First-principles data

## alpha-AlAgO$_{2}$
ωB97X results
calculated widest gap near the Fermi level: 7.928 eV
calculated gap between filled and empty levels: 7.928 eV
experiment: band gap 3.2 eV (3-layer polytype, powder, diffuse reflectance)

## Pb$_{7}$Se$_{4}$Te$_{3}$ in Immm, orthorhombic
HSE06 results
calculated widest gap near the Fermi level: 0.887 eV
calculated gap between filled and empty levels: 0.887 eV

## PdLi$_{2}$TeO$_{6}$ in R3, rhombohedral
DD-r2SCANH results
calculated widest gap near the Fermi level: 4.317 eV
calculated gap between filled and empty levels: 4.317 eV

## GaInScN$_{3}$ in C2/m, monoclinic, aluminum-for-gallium substitution (Al$_{Ga}$) (site 1 of 2), 1 in 4
HSE06 results
calculated widest gap near the Fermi level: 2.756 eV
calculated gap between filled and empty levels: 2.756 eV